r²SCAN+D4 predicts that Cu₂SBr₂ (Pmmm) has a calculated energy gap of 0.0 eV. PBE+D3(BJ) predicts that MoNbS₂Se₂ (P3m1) (constrained to the TiMoS₂Se₂ lattice) has a calculated energy gap of 0.0 eV. PBE gives GeSi3C4 (P3m1) a calculated energy gap of 2.0 eV. HSE06 predicts that β-mercury sulfide (constrained to the CdS lattice) has a calculated energy gap of 0.3 eV. When HgS (F-43m) is measured, the optical gap is 0.54 eV (film, absorption edge from transmission and reflection). TPSS predicts that LaYO3 (P3m1) has a calculated energy gap of 4.2 eV. PBEsol gives MoRb₂PAs (Immm) a calculated energy gap of 0.0 eV. PBEsol predicts that NiFeMnO₄ (Imma) (+1.6% axial strain in the [100] direction) has a calculated energy gap of 0.0 eV. HSE06@PBE gives SnSiO₄ (F4̄3m) a calculated energy gap of 4.9 eV. PBE predicts that a sheet of ZrSeTe (-1% biaxial strain in its plane) has a calculated energy gap of 0.0 eV. PBE predicts that AlGaInN₃ (Cmc2₁) (pressure: 2.5 GPa) has a calculated energy gap of 1.5 eV. PBEsol gives a 2D slab of PtSeTe a calculated energy gap of 1.0 eV. HSE06@PBE predicts that GeSiO₄ (P2₁) has a calculated energy gap of 5.9 eV. LDA predicts that zirconia (P4₂/nmc) (pressure: 1.5 GPa) has a calculated energy gap of 4.0 eV. When ZrO2 (tetragonal, P42/nmc) at ambient pressure is measured, the band gap is 5.8 eV. HSEsol gives cadmium metavanadate (Fm3̄m) a calculated energy gap of 0.9 eV. HSE06@PBE predicts that tantalum pentoxide (Pmmn) has a calculated energy gap of 4.0 eV. Experiment gives Ta2O5 (phase not stated) a band gap of 4.0 eV. LDA gives sulfur (P3₁21) ((0001)-plane biaxial strain: +2.25%) a calculated energy gap of 1.8 eV. When unstrained S (orthorhombic, Fddd) is measured, the band gap is 2.6 eV.